According to TPSSh, Ba2RuH6 (Fm-3m) has a calculated energy gap of 2.88 eV.

According to hybrid DFT (HSE06), TiPtAg (P4/nmm) has a calculated energy gap of 0.00 eV.

According to hybrid DFT (HSE06), Pt3Cd2 (C2/m) has a calculated energy gap of 0.00 eV.

At the optB86b-vdW level, CdZnSSe (Pmm2) (+2.4% biaxial strain in the (001) plane) shows a calculated energy gap of 0.88 eV. In the lab, Cd0.5Zn0.5S0.5Se0.5 (wurtzite, P63mc) shows a band gap of 2.43 eV (film, 300 K, optical transmission).

At the r2SCAN+SOC level, GeSi6C (P3m1) shows a calculated energy gap of 0.00 eV.

At the HISS level, Mg2Pb4S3Se3 (Cm) shows a calculated energy gap of 1.25 eV.

At the HSE12+SOC level, In4NSb3 (P3m1) shows a calculated energy gap of 0.00 eV.

At the DFT (PBEsol) level, Li2PbGeS3Se (Cm) (-1% biaxial strain in the (010) plane) shows a calculated energy gap of 1.85 eV.

At the r2SCAN+D3(BJ) level, Zr3SeS5 (R3) shows a calculated energy gap of 1.07 eV.

According to hybrid DFT (HSE06), Zr3N4 (Fd-3m) has a calculated energy gap of 1.59 eV. Measurements on Zr3N4 (cubic (c-Zr3N4), I-43d) find a band gap of 1.6 eV.

According to HSEsol, AlB2-type TiB2 (P6/mmm) (-1.2% biaxial strain parallel to (10-10)) has a calculated energy gap of 0.00 eV. In experiments on unstrained TiB2 (P6/mmm), the band gap is 0 eV (a metal, no gap).

According to hybrid DFT (HSE06), Ti4AuAsO2 (P-6m2) has a calculated energy gap of 0.00 eV.